Q: What does DFT-HSE06 give for BeK4AsP in R3m?
A: The volume per atom is 33.5 Å³ per atom.

Q: What does DFT-PBEsol give for wadsleyite (dimagnesium silicate) (+2.4% biaxial strain in the (001) plane)?
A: The volume per atom is 10.0 Å³ per atom.
Measurements on unstrained Mg2SiO4 (Imma) find a volume of 9.61 Å³/atom (diffraction).

Task: estimate the WC result for AgK2F3 in P-3m1.
Answer: volume per atom 17.1 Å³ per atom

Q: What does PET-OMAD-S+D3(BJ) (machine-learned potential) give for BiSbS4 in P1 (P1 order with 50% unlike pairs)?
A: The volume per atom is 21.4 Å³ per atom.

Q: What does DFT-r2SCAN give for Hf2CS MAX phase (-2% biaxial strain in the (0001) plane)?
A: The volume per atom is 14.4 Å³ per atom.

Task: estimate the PET-OMAD-S (machine-learned potential) result for In4NPBi2 in P3m1 (at 2 GPa).
Answer: volume per atom 24.3 Å³ per atom

Q: What does DFT-PBEsol give for Nb3TaB4 in Pm-3m (-0.8% uniaxial strain along [110])?
A: The volume per atom is 11.9 Å³ per atom.

Q: What does PET-OMAD-S+D3(BJ) (machine-learned potential) give for C10H10Fe in P2_1/c (at 3 GPa)?
A: The volume per atom is 7.4 Å³ per atom.